[DFT-HSE06] tetragonal rutile tin(IV) oxide: unit cell dimension a = 4.760 Å, unit cell dimension c = 3.193 Å, D_calc = 6.920 g/cm^3, average distance from each atom to its closest neighbor = 2.060 Å, Sn–neighbour distance averaged over the 6 closest atoms = 2.061 Å; vs measured: a = 4.72, c = 3.16 Å (rutile type), density 6950 kg/m³ (tetragonal, 293 K)
[DFT-PBEsol] KSmF4 in Pnma: unit cell dimension a = 6.166 Å, lattice constant b = 3.674 Å, unit cell dimension c = 15.32 Å, D_calc = 5.079 g/cm^3, average distance from each atom to its closest neighbor = 2.360 Å, shortest nearest-neighbor distance = 2.241 Å; vs measured: a = 6.24, b = 3.73, c = 15.57 Å (diffraction, on the paper's own axes)
[DFT-r2SCAN] In5NAs4 in I-4: unit cell dimension a = 9.268 Å, unit cell dimension c = 5.883 Å
[DFT-r2SCAN] ZnGePAs in I212121, Se_P center, 1/8 substitution: unit cell dimension a = 5.591 Å, lattice constant b = 5.574 Å, unit cell dimension c = 11.05 Å, average bond length at the dopant site (4 nearest neighbors) = 2.531 Å, lattice volume change on a per-atom basis = 1.677 %
[DFT-r2SCAN] rubidium chloride in R3m, Cs_Rb center (site 1 of 2), 1/14 substitution: unit cell dimension a = 4.578 Å, unit cell dimension c = 24.20 Å, average bond length at the dopant site (6 nearest neighbors) = 3.409 Å, lattice volume change on a per-atom basis = 1.388 %
[DFT-r2SCAN] Mg3Ag4Al in R-3m, Cd substituting for Al, 1 in 4: unit cell dimension a = 4.630 Å, unit cell dimension c = 22.75 Å, average bond length at the dopant site (8 nearest neighbors) = 2.891 Å, lattice volume change on a per-atom basis = 1.145 %
[DFT-PBEsol] SrUSe2O8 in P-1: unit cell dimension a = 5.697 Å, lattice constant b = 6.774 Å, unit cell dimension c = 11.27 Å; vs measured: a = 5.672, b = 6.763, c = 11.262 Å (single crystal, 193 K, single-crystal X-ray diffraction, on the paper's own axes)
[DFT-r2SCAN] K4AuCuAs2 in C2/m, Cd substituting for Au, 1 in 4: unit cell dimension a = 7.777 Å, lattice constant b = 10.00 Å, unit cell dimension c = 5.907 Å, lattice volume change on a per-atom basis = 1.009 %